First-principles data

## Zn3CdTe4 in P-43m
LDA results
calculated bandgap energy: 1.01 eV

## cubic Bi<sub>3</sub>Y<sub>4</sub>As in Pm-3m, cubic
LAK results
calculated bandgap energy: 0.00 eV

## tetragonal AlBAs<sub>2</sub> in P-4m2, tetragonal
HSE06@PBE results
calculated bandgap energy: 1.31 eV

## antifluorite Na<sub>2</sub>Se
HSE06@PBE results
calculated bandgap energy: 2.93 eV

## cubic Ag<sub>2</sub>O, external pressure of 12 GPa
PBEsol results
calculated bandgap energy: 0.21 eV
experiment: Ag2O (Pn-3m) at ambient pressure: band gap = 1.2 eV

## rhombohedral YRbS<sub>2</sub> in R-3m, rhombohedral
HSE06@PBE results
calculated bandgap energy: 3.31 eV
experiment: YRbS2 (R-3m): band gap = 4.04 eV (doped, band edge in photoluminescence excitation)

## tetragonal CuRhRuNb in P4mm, tetragonal
PBE results
calculated bandgap energy: 0.00 eV

## trigonal AlIn<sub>2</sub>P<sub>2</sub>Sb in P3m1, trigonal
PBEsol results
calculated bandgap energy: 0.00 eV

## half-Heusler HfPdSn in F-43m
LDA results
calculated bandgap energy: 0.44 eV

## trigonal ordered In<sub>0.75</sub>Al<sub>0.25</sub>P in P3m1, trigonal
GW (G0W0 from PBE) results
calculated bandgap energy: 1.76 eV
experiment: In0.75Al0.25P (alloy, P63mc): band gap = 2.05 eV (nanostructure, 300 K, cathodoluminescence)

## chalcopyrite GaLiTe<sub>2</sub> in I-42d, tetragonal
LDA results
calculated bandgap energy: 1.56 eV
experiment: band gap = 2.41 eV (chalcopyrite, single crystal, 298 K)

## tr3-CaSi<sub>2</sub>, uniaxial [11-20] strain of +1.2%
PBE results
calculated bandgap energy: 0.00 eV
experiment: unstrained CaSi2 (3-layer polytype, R-3m): band gap = 0 eV (metallic, no gap)

## tetragonal ordered Ge<sub>0.75</sub>Si<sub>0.25</sub> in P-4m2, tetragonal
PBEsol results
calculated bandgap energy: 0.22 eV

## beta-Pd<sub>3</sub>Mg, same cell size and shape as TiPd<sub>3</sub>
r2SCAN results
calculated bandgap energy: 0.00 eV

## tetragonal ordered Sn<sub>0.125</sub>Si<sub>0.875</sub> in I-42m, tetragonal, same cell size and shape as GeSi<sub>7</sub>
GFN1-xTB (tight binding) results
calculated bandgap energy: 0.00 eV

## cubic NaBr in Fm-3m, cubic, same cell size and shape as AgBr
PBE results
calculated bandgap energy: 4.35 eV
experiment: unstrained NaBr (Fm-3m): band gap = 7.7 eV (single crystal)

## half-Heusler ZnLiAs, external pressure of 8 GPa
GW (G0W0 from PBE) results
calculated bandgap energy: 1.33 eV
experiment: ZnLiAs (F-43m) at ambient pressure: band gap = 1.5 eV (direct)

## fcc Pd, external pressure of 6 GPa
PBEsol+SOC results
calculated bandgap energy: 0.00 eV
experiment: Pd (Fm-3m) at ambient pressure: band gap = 0 eV (a metal, no gap)

## InAl2P2As in P3m1
HSE06@PBE results
calculated bandgap energy: 2.05 eV

## cubic MgTe in Fm-3m, cubic
GW (G0W0 from PBE) results
calculated bandgap energy: 1.25 eV
experiment: MgTe (phase not stated): band gap = 3.6 eV

## tetragonal ordered Ga<sub>0.5</sub>Al<sub>0.5</sub>Sb in P-4m2, tetragonal, +1.5% (001) biaxial strain
LDA results
calculated bandgap energy: 0.19 eV

## C in Fd-3m
GW (G0W0 from PBE) results
calculated bandgap energy: 5.44 eV
experiment: band gap = 5.5 eV (diamond, 298 K)

## tetragonal ordered In<sub>0.5</sub>Ga<sub>0.5</sub>N in P-4m2, tetragonal, uniaxial [001] strain of +2.4%
PBE results
calculated bandgap energy: 0.30 eV
experiment: In0.5Ga0.5N (alloy, wurtzite, P63mc): band gap = 1.75 eV (film, 295 K, optical absorption)

## α-quartz-type BeF<sub>2</sub>
PBE results
calculated bandgap energy: 8.64 eV